Simulation summary

SevenNet-l3i5 (machine-learned potential) run on ScLaLuAlO6 [R3] finished: elastic constant C44 = 74.10 GPa, ν_VRH = 0.278, polycrystalline P-wave velocity = 6.172 km s⁻¹, transverse acoustic velocity vT in polycrystalline form = 3.423 km s⁻¹, ΘD (elastic) = 494.5 K
MACE-MPA-0 (machine-learned potential) run on BiNa6As [#123] finished: elastic constant C44 = 21.50 GPa, ν_VRH = 0.302, polycrystalline P-wave velocity = 3.137 km s⁻¹, transverse acoustic velocity vT in polycrystalline form = 1.671 km s⁻¹, ΘD (elastic) = 188.7 K
PET-OMat-S (machine-learned potential) run on Fe2Ca3O6 [#139] finished: elastic constant C44 = 47.49 GPa, ν_VRH = 0.306, polycrystalline P-wave velocity = 7.023 km s⁻¹, transverse acoustic velocity vT in polycrystalline form = 3.710 km s⁻¹, ΘD (elastic) = 525.1 K
PET-OMAD-S+D3(BJ) (machine-learned potential) run on InGaSe2 [P63mc] finished: elastic constant C44 = 8.54 GPa
EAM (force field) run on MoAg [P-6m2] finished: elastic constant C44 = 31.58 GPa, ν_VRH = 0.363
PET-OMat-S (machine-learned potential) run on AlInCuCr [#99] (remark: not the ground state) finished: elastic constant C44 = 60.91 GPa, ν_VRH = 0.287, polycrystalline P-wave velocity = 4.820 km s⁻¹, transverse acoustic velocity vT in polycrystalline form = 2.634 km s⁻¹, ΘD (elastic) = 351.5 K
MACE-MPA-0+D3(BJ) (machine-learned potential) run on Ga4P2AsSb [#111] finished: elastic constant C44 = 50.90 GPa, ν_VRH = 0.279, empirical-model Hv = 5.791 GPa, polycrystalline P-wave velocity = 5.053 km s⁻¹, transverse acoustic velocity vT in polycrystalline form = 2.797 km s⁻¹, ΘD (elastic) = 327.4 K
DFT (PBEsol) run on HfN [#225], using the TiN cell parameters finished: elastic constant C44 = 143.8 GPa, ν_VRH = 0.315, polycrystalline P-wave velocity = 7.715 km s⁻¹, transverse acoustic velocity vT in polycrystalline form = 4.007 km s⁻¹, ΘD (elastic) = 634.1 K [experimental value: unstrained HfN (B1, Fm-3m): Debye temperature 421 K (calorimetric, computed per mole of metal atoms, not per mole of all atoms, low-temperature specific heat); unstrained HfN (cubic, Fm-3m): Poisson's ratio 0.25]
MACE-MPA-0 (machine-learned potential) run on Ni3Au3Mn2 [#115] finished: elastic constant C44 = 70.87 GPa, ν_VRH = 0.342, polycrystalline P-wave velocity = 4.155 km s⁻¹, transverse acoustic velocity vT in polycrystalline form = 2.038 km s⁻¹, ΘD (elastic) = 279.8 K
DFT-LDA run on SrAgAs [P63/mmc] finished: elastic constant C44 = 33.47 GPa, ν_VRH = 0.246, polycrystalline P-wave velocity = 4.202 km s⁻¹, transverse acoustic velocity vT in polycrystalline form = 2.438 km s⁻¹, ΘD (elastic) = 282.1 K [experimental value: Debye temperature 220 K (single crystal, calorimetric, low-temperature Cp/T fit with T^3 and T^5 terms)]
MACE-MPA-0 (machine-learned potential) run on SiNb2N3 [#164] finished: elastic constant C44 = 134.9 GPa, ν_VRH = 0.296, polycrystalline P-wave velocity = 8.208 km s⁻¹, transverse acoustic velocity vT in polycrystalline form = 4.415 km s⁻¹, ΘD (elastic) = 678.4 K
PET-OMat-S (machine-learned potential) run on NbTaN2 [#187] finished: elastic constant C44 = 194.2 GPa, ν_VRH = 0.231, polycrystalline P-wave velocity = 7.399 km s⁻¹, transverse acoustic velocity vT in polycrystalline form = 4.379 km s⁻¹, ΘD (elastic) = 648.9 K
MACE-MPA-0 (machine-learned potential) run on InYOSe [#160] finished: elastic constant C44 = 19.74 GPa, ν_VRH = 0.292, polycrystalline P-wave velocity = 3.977 km s⁻¹, transverse acoustic velocity vT in polycrystalline form = 2.155 km s⁻¹, ΘD (elastic) = 250.0 K
PET-OMAD-S (machine-learned potential) run on MoZrN2 [#164] finished: elastic constant C44 = 218.1 GPa, ν_VRH = 0.232, polycrystalline P-wave velocity = 7.989 km s⁻¹, transverse acoustic velocity vT in polycrystalline form = 4.718 km s⁻¹, ΘD (elastic) = 703.3 K
WC run on beta-brass (ZnCu) finished: elastic constant C44 = 95.57 GPa, ν_VRH = 0.377 [experimental value: C44 82.4 GPa (298 K, adiabatic), Poisson's ratio 0.356 (298 K, adiabatic, Hill average of single-crystal elastic constants, ultrasonic)]
MACE-MPA-0 (machine-learned potential) run on Al3TiO6 [#146] finished: elastic constant C44 = 99.51 GPa, ν_VRH = 0.280, polycrystalline P-wave velocity = 9.440 km s⁻¹, transverse acoustic velocity vT in polycrystalline form = 5.218 km s⁻¹, ΘD (elastic) = 826.9 K